Computed values

According to DFT-PBE, InAlP$_{2}$ (#115) ((001) plane strained biaxially by -1.5%) has a mean clamped-ion dielectric constant of 9.249.
At the DFT-PBEsol level, Al$_{4}$PAs$_{3}$ (#215) (+1% axial strain in the [001] direction) (remark: doubtful) shows a mean clamped-ion dielectric constant of 9.247 and a zero-frequency electronic refractive index (directional average) of 3.041.
At the PBE+D3(BJ) level, Al$_{2}$TeSe (#160) (remark: doubtful) shows a mean clamped-ion dielectric constant of 7.742.
Experimentally, unstrained GaP (F-43m) has a refractive index of 2.964 (at 10000 nm). Experimentally, unstrained GaP (cubic, F-43m) has an electronic permittivity of 9.11. According to DFT-PBEsol, GaP (R-3m) (-0.75% biaxial strain in the (0001) plane) (remark: doubtful) has a mean clamped-ion dielectric constant of 12.58 and a zero-frequency electronic refractive index (directional average) of 3.547.
In experiments on unstrained ZnSe (phase not stated), the refractive index is 2.39 (single crystal, at 10600 nm, cubic). In experiments on unstrained ZnSe (zinc blende, F-43m), the electronic permittivity is 5.75. At the DFT-PBEsol level, 4H-zinc(II) selenide (#186) ((0001) plane strained biaxially by +2.4%) (remark: doubtful) shows a mean clamped-ion dielectric constant of 7.497 and a zero-frequency electronic refractive index (directional average) of 2.738.
Experimentally, unstrained CdS (wurtzite, P63mc) has an electronic permittivity of 5.32 (298 K) and a refractive index of 2.529. According to DFT-PBEsol, wurtzite cadmium(II) sulfide (-2.4% uniaxial deformation along [11$\bar{2}$0], cell otherwise fixed) (remark: doubtful) has a mean clamped-ion dielectric constant of 6.260 and a zero-frequency electronic refractive index (directional average) of 2.502.
In experiments on KF (Fm-3m), the electronic permittivity is 1.8 (square of refractive index) and the refractive index is 1.361 (NaCl type, at 589 nm, 291 K). At the DFT-PBE level, KF (Fm-3m) shows a mean clamped-ion dielectric constant of 1.965, a zero-frequency electronic refractive index (directional average) of 1.402 and a birefringence Δn (n$_{e}$ − n$_{o}$) of 0.000.
In experiments on CdTe (F-43m), the electronic permittivity is 7.3 (single crystal, 293 K, polished on pitch, infrared reflectivity). In experiments on unstrained CdTe (F-43m), the refractive index is 2.84 (single crystal, infrared). According to DFT-PBE, wurtzite cadmium telluride (#186) ((0001) plane strained biaxially by -3%) (remark: doubtful) has a mean clamped-ion dielectric constant of 9.039 and a zero-frequency electronic refractive index (directional average) of 3.006.